{"formula": "In₂SrF₄", "sg": "I4/mmm", "xc": "DFT (LDA)", "formation energy [eV atom⁻¹]": -2.82}
{"formula": "BaPbW2O6", "sg": "Fm-3m", "xc": "DFT-HSE06", "calculated bandgap [eV]": 0.00}
{"formula": "SrLi₂O₂", "sg": "I4₁/amd", "xc": "BEEF-vdW", "lowest zone-center optical phonon frequency (negative if imaginary) [cm^-1]": -45.01}
{"formula": "ordered Hf₀.₇₅Zr₀.₂₅S₂", "sg": "C2/m", "xc": "HSEsol", "calculated bandgap [eV]": 1.20}
{"formula": "SbInF₆", "sg": "R3̄", "xc": "WC", "remark": "without LO-TO splitting", "ω_max(Γ) [cm^-1]": 519}
{"formula": "Na2SrSnCl6", "sg": "R3", "xc": "PET-OMAD-S (machine-learned potential)", "lowest zone-center optical phonon frequency (negative if imaginary) [cm^-1]": 62.52}
{"formula": "MnAu₅", "sg": "P6̄2m", "xc": "PBEsol+SOC", "average DOS within approximately ±0.2 eV of the Fermi level [states/eV per atom]": 0.435, "largest local spin magnetic moment μ_spin [μ_B]": 4.005, "largest single-atom μ_orb (magnitude) [μ_B]": 0.012}
{"formula": "CdLa₂PbO₆", "sg": "R3", "xc": "DFT (LDA)", "formation energy [eV atom⁻¹]": -2.40}
{"formula": "Al₂TeSe₄", "sg": "I4/m", "xc": "DFT-r2SCAN", "ε_∞ (isotropic average)": 7.577, "zero-frequency electronic refractive index (directional average)": 2.753}
{"formula": "MnMoS₄", "sg": "P2/m", "xc": "TM", "average DOS within approximately ±0.4 eV of the Fermi level [states/eV per atom]": 0.586, "spin polarisation of the electronic states near the Fermi level [%]": -1.14, "largest local spin magnetic moment μ_spin [μ_B]": 2.978}
{"formula": "Ba2N2H", "sg": "C2/c", "case": "+2% biaxial strain in the (001) plane, other dimensions held", "xc": "SevenNet-0 (machine-learned potential)", "lowest zone-center optical phonon frequency (negative if imaginary) [cm^-1]": 61.59}
{"formula": "ordered Zr₀.₅Ti₀.₅Zn₅", "sg": "C2/m", "xc": "SOGGA", "cell volume per atom [Å³ per atom]": 14.6}
{"formula": "CaMn3O6", "sg": "R3", "xc": "r²SCAN50", "largest local spin magnetic moment μ_spin [μ_B]": 4.407}
{"formula": "CdB₂GeO₆", "sg": "R3̄", "xc": "DFT-PBEsol", "lowest zone-center optical phonon frequency (negative if imaginary) [cm^-1]": 138.2, "ε_∞ (isotropic average)": 3.737, "zero-frequency electronic refractive index (directional average)": 1.933, "birefringence (n_e − n_o)": -0.136}
{"formula": "AgCd₂GaS₄", "sg": "I4̄2m", "xc": "PET-OMat-S (machine-learned potential)", "lowest zone-center optical phonon frequency (negative if imaginary) [cm^-1]": 40.48, "average κ_L at 300 K [W/(m·K)]": 2.450, "κ_L perpendicular to c at 300 K [W/(m·K)]": 2.512, "c-axis lattice thermal conductivity at 300 K [W/(m·K)]": 2.327, "mean κ_lat of the monoisotopic crystal at T = 300 K [W/(m·K)]": 2.470}
{"formula": "CuAgHgSiTe4", "sg": "I-4", "xc": "DFT-HSE06", "calculated bandgap [eV]": 0.67}
{"formula": "V₂TiSiC₄", "sg": "P3m1", "case": "+0.75% uniaxial strain along [0001]", "xc": "DFT-r2SCAN", "lattice constant a [angstrom]": 3.171, "unit-cell parameter c [angstrom]": 10.61, "calculated density [g/cm3]": 4.058, "avg. NN distance r_NN [angstrom]": 1.914, "smallest first-neighbour distance of vanadium [angstrom]": 1.854, "d_max from V to its first coordination shell [angstrom]": 2.045}
{"formula": "cubic V₃Si", "case": "-2% uniaxial strain along [110]", "xc": "DFT-PBEsol", "remark": "without LO-TO splitting", "ω_max(Γ) [cm^-1]": 370}
{"formula": "Ga₄AlAs₃N₂", "sg": "C2", "xc": "PET-OMat-S+D3(BJ) (machine-learned potential)", "formation energy [eV atom⁻¹]": -0.36}
{"formula": "ordered Mg₀.₅Cd₀.₅Se", "sg": "R3m", "case": "-1.2% uniaxial strain along [0001]", "xc": "DFT-PBEsol", "E(ε) − E(0) [meV/atom]": 0.705, "uniaxial normal stress (compression negative) [GPa]": -0.661}
{"formula": "Zr₂HfN₃", "sg": "Immm", "xc": "HISS", "calculated bandgap [eV]": 0.00}
{"formula": "MgIn₂SnN₄", "sg": "I4̄2m", "xc": "DFT-HSE06", "remark": "without LO-TO splitting", "ω_max(Γ) [cm^-1]": 648}
{"formula": "Ta", "sg": "Im3̄m", "xc": "DFT-r2SCAN", "cell volume per atom [Å³ per atom]": 18.1, "experimental value": "volume 18.01 Å³/atom (diffraction)"}
{"formula": "Heusler TiFe2Sn", "sg": "Fm-3m", "case": "+1.8% shear strain between [001] and [110]", "xc": "MACE-MPA-0 (machine-learned potential)", "E(ε) − E(0) [meV/atom]": 1.461, "τ_shear [GPa]": 1.891}